First-principles data

| compound | symmetry | case | theory | remark | result | experiment |
|---|---|---|---|---|---|---|
| rhombohedral Bi1 Cl1 Hg2 | No. 160 | - | PW91 | - | average DOS within approximately ±0.2 eV of the Fermi level 0.208 states/eV per atom | - |
| monoclinic Cl8 Hf1 Ti1 | No. 3 | +1.5% uniaxial strain parallel to [001] | PBE+D3(BJ) | - | a-axis lattice constant 6.071 angstrom; unit-cell parameter b 7.313 angstrom; cell parameter along the c axis 6.326 angstrom; mass per unit volume 3.187 g cm⁻³; mean nearest-neighbor separation 2.321 angstrom; minimum distance from Cl to its nearest neighbors 2.182 angstrom | - |
| orthorhombic O4 Ti1 W1 | No. 65 | +1.2% uniaxial strain parallel to [100] | CHGNet 0.3.0 (machine-learned potential) | doubtful: it relaxed to a cell whose proportions differ from the given one's by over 8% | strain energy per atom -0.255 meV atom⁻¹; uniaxial stress (tension positive) 0.148 GPa | - |
| hcp cobalt | - | - | PBEsol | - | K_0 247 GPa | bulk modulus = 191 GPa |
| ZnSiN2 | P3m1 | - | vdW-DF-cx | - | orientationally averaged effective hole mass (harmonic average) 0.613 m_e; Hill-averaged shear modulus G_H 92.24 GPa; isotropic Young's modulus in the Voigt–Reuss–Hill (VRH) scheme 235.4 GPa; single-crystal elastic constant C11 312.4 GPa; single-crystal elastic constant C12 120.2 GPa | - |
| hexagonal Ca1 Hg1 O1 S1 | No. 186 | ε_biax = +0.8% in the (0001) plane | LDA | - | strain energy per atom 0.857 meV atom⁻¹; average in-plane stress (σ_xx + σ_yy)/2 (tensile > 0) 0.909 GPa | - |
| tetragonal Al1 Ni2 O4 | No. 141 | - | PBE | not the ground state; doubtful | average DOS within approximately ±0.4 eV of the Fermi level 0.473 states/eV per atom | - |
| tetragonal O6 Pb2 Sn1 Ti1 | No. 123 | 9 GPa | PBE | - | orientationally averaged effective hole mass (harmonic average) 0.476 m_e | - |
| Sc2 Se2 Sn1 Te2 | - | sheet | r2SCAN | doubtful | ionization energy 5.15 eV | - |
| rhombohedral Al1 Ga5 N6 | No. 146 | - | PBE | - | a-axis lattice constant 5.547 angstrom; cell parameter along the c axis 15.63 angstrom; mass per unit volume 5.495 g cm⁻³; mean nearest-neighbor separation 1.941 angstrom | - |
| monoclinic Ge1 Ni2 Si1 | No. 11 | +1% uniaxial strain parallel to [010] | PBE | - | a-axis lattice constant 5.274 angstrom; unit-cell parameter b 3.439 angstrom; cell parameter along the c axis 5.742 angstrom; mass per unit volume 6.954 g cm⁻³; mean nearest-neighbor separation 2.318 angstrom; minimum distance from Si to its nearest neighbors 2.286 angstrom | - |
| tetragonal Ag1 Co1 | No. 123 | - | PBEsol | - | V/N 13.7 Å^3/atom | - |